Q: What does HSE06+D3 give for C4H12Al2B12Cl12 (P21/c) (at 1 GPa)?
A: The average volume per atom is 14 Å3/atom.
In experiments on C4H12Al2B12Cl12 (P21/c) at ambient pressure, the volume is 15.47 Å³/atom (100 K, diffraction).

Q: What does MACE-MPA-0 (machine-learned potential) give for AgTeS2 (Pmn21, #31) (pressure: 3 GPa)?
A: The average volume per atom is 23 Å3/atom.

Task: estimate the DFT-PBEsol result for Ca3GeO5 (P-43m).
Answer: average volume per atom 14 Å3/atom

Task: estimate the DFT-PBEsol result for intermetallic SrIr3In2 (P6/mmm, #191).
Answer: average volume per atom 20 Å3/atom

Q: What does OFR2 give for yttrium antimonide (YSb) (P4/mmm, #123)?
A: The average volume per atom is 27 Å3/atom.
In experiments on YSb (Fm-3m), the volume is 29.28 Å³/atom (diffraction).

Q: What does DFT (r2SCAN) give for Th4N2Bi2SO (C222, #21)?
A: The average volume per atom is 23 Å3/atom.

Q: What does PET-OMat-S (machine-learned potential) give for niobium oxide (NbO2) (P21/c, #14)?
A: The average volume per atom is 12 Å3/atom.
Experimentally, NbO2 (I41/a) has a volume of 11.59 Å³/atom (diffraction).

Q: What does MACE-MPA-0+D3(BJ) (machine-learned potential) give for KCO2H (Cmcm, #63)?
A: The average volume per atom is 14 Å3/atom.